DFT results

Task: estimate the HSE result for Zr2PtAl3 in Cmmm, no. 65.
Answer: atomic volume 17.5 Å³ per atom

Task: estimate the HISS result for Ca2Cu4Te3Se in Cm, no. 8.
Answer: atomic volume 23.2 Å³ per atom

Task: estimate the r²SCAN result for Ta3W5 in I-4m2.
Answer: atomic volume 16.5 Å³ per atom

Q: What does r²SCAN give for Ag2In2SeS3 in Pm, no. 6?
A: The atomic volume is 25.8 Å³ per atom.

Q: What does rMS-RPBEl give for MgAgP in P4/nmm?
A: The atomic volume is 17.8 Å³ per atom.

Task: estimate the r2SCAN+SOC result for HfTi2GaB in P4/mmm, no. 123.
Answer: atomic volume 16.3 Å³ per atom

Q: What does DFT-LDA give for ScVO4 in Cmcm?
A: The atomic volume is 12.4 Å³ per atom.
In the lab, ScVO4 (I41/amd) shows a volume of 11.79 Å³/atom (296 K, diffraction).

Q: What does SevenNet-0 (machine-learned potential) give for NbAl2 in P6/mmm (remark: doubtful: it relaxed to a cell whose proportions differ from the given one's by over 8%)?
A: The atomic volume is 16.5 Å³ per atom.

Task: estimate the r²SCAN result for YScC in P2/m (+1.6% uniaxial strain along [010]).
Answer: atomic volume 20.6 Å³ per atom

Q: What does HSE give for WMoPt4 in P4/mmm, no. 123?
A: The atomic volume is 15.1 Å³ per atom.

Q: What does GGA-PBEsol give for galena (lead sulfide)?
A: The atomic volume is 25.8 Å³ per atom.
Measurements on it find a volume of 25.98 Å³/atom (200 K, diffraction).

Task: estimate the HISS result for V2Mo3 in Fmmm, no. 69.
Answer: atomic volume 14.2 Å³ per atom

Q: What does HSE12s give for Li2CdGeSe2Te2 in Fmm2, no. 42?
A: The atomic volume is 27.6 Å³ per atom.

Task: estimate the HISS result for gold(III) fluoride in P6322, no. 182.
Answer: atomic volume 14.7 Å³ per atom

Task: estimate the PET-OMat-S (machine-learned potential) result for HfTiW4 in F-43m.
Answer: atomic volume 17.9 Å³ per atom

Task: estimate the rVV10 result for BiSb3STe5 in Pm, no. 6.
Answer: atomic volume 33.2 Å³ per atom